{"formula": "Zr3Ta2", "sg": "P3m1", "xc": "PET-OMAD-S (machine-learned potential)", "average volume per atom [Å³ per atom]": 20.3}
{"formula": "PbSnSe2", "sg": "#166", "xc": "SCAN", "average volume per atom [Å³ per atom]": 28.1}
{"formula": "LiCuTa2O6", "sg": "#155", "xc": "DFT-PBEsol", "average volume per atom [Å³ per atom]": 10.8}
{"formula": "orthorhombic GeS", "sg": "Pnma", "xc": "DFT (LDA)", "remark": "doubtful: it relaxed to a cell whose proportions differ from the given one's by over 8%", "average volume per atom [Å³ per atom]": 19.0, "experiment": "volume 20.54 Å³/atom (diffraction)"}
{"formula": "Al7InN4P4", "sg": "Cm", "case": "+1% biaxial strain in the (010) plane", "xc": "DFT (LDA)", "average volume per atom [Å³ per atom]": 15.2}
{"formula": "TiSiP2I2", "sg": "Pm", "case": "at 2 GPa", "xc": "r2SCAN+D3(BJ)", "average volume per atom [Å³ per atom]": 24.0}
{"formula": "NbMoPt6", "sg": "#187", "case": "uniaxially strained by -1% along [0001]", "xc": "DFT-PBEsol", "average volume per atom [Å³ per atom]": 15.1}
{"formula": "C7Si5", "sg": "#5", "xc": "DFT-r2SCAN", "average volume per atom [Å³ per atom]": 9.8}
{"formula": "In4NPAs2", "sg": "Cm", "xc": "DFT-PBE", "average volume per atom [Å³ per atom]": 24.9}
{"formula": "Al2PAs", "sg": "#166", "xc": "DFT (LDA)", "average volume per atom [Å³ per atom]": 16.7}
{"formula": "Sr4RhSbO8", "sg": "#12", "case": "uniaxially strained by +2.25% along [010]", "xc": "PET-MAD-S 1.6 (machine-learned potential)", "average volume per atom [Å³ per atom]": 14.5}
{"formula": "Lu4Ti3O12", "sg": "R-3", "xc": "DFT-r2SCAN", "average volume per atom [Å³ per atom]": 11.1}